When α-beryllium chloride (space group Ibam, no. 72) is calculated with r2SCAN, the electron band mass is 0.62 m_e. When SnPt3S8 (space group C2/m, no. 12) is calculated with GLLB-SC, the electron band mass is 0.44 m_e. We ran PBEsol on CuBGeS4 (space group I-4) (remark: doubtful) and found that its electron band mass is 0.33 m_e. We ran HSE06+D3 on C7BrF4N (space group Pna21) (at 2 GPa) and found that its electron band mass is 2.70 m_e. When NaGeBiTe3 (space group P3m1) (-1% uniaxial strain along [0001]) is calculated with r2SCAN, the electron band mass is 0.21 m_e. We ran r2SCAN+rVV10 on Cs3RbS2 (space group P-4m2, no. 115) and found that its electron band mass is 0.36 m_e. When stibnite-type bismuth sulfide is calculated with r2SCAN+D3(BJ), the electron band mass is 0.49 m_e. Experimentally, it has an electron mass of 0.76 m_e (polycrystal, 3.4e+19 carriers per cm³, 295 K). We ran PBEsol on chalcopyrite magnesium germanium phosphide (+3% biaxial strain parallel to (001)) and found that its electron band mass is 0.37 m_e. When B8 beryllium selenide is calculated with PBEsol, the electron band mass is 0.41 m_e. We ran WC on anticotunnite lithium oxide (+3% biaxial strain parallel to (100)) and found that its electron band mass is 0.76 m_e. When BeCd4Se5 (space group I-4) is calculated with GLLB-SC, the electron band mass is 0.13 m_e. When Rb3CoH6 (space group Fm-3m, no. 225) (+1.2% biaxial strain parallel to (111)) is calculated with MS2, the electron band mass is 0.79 m_e.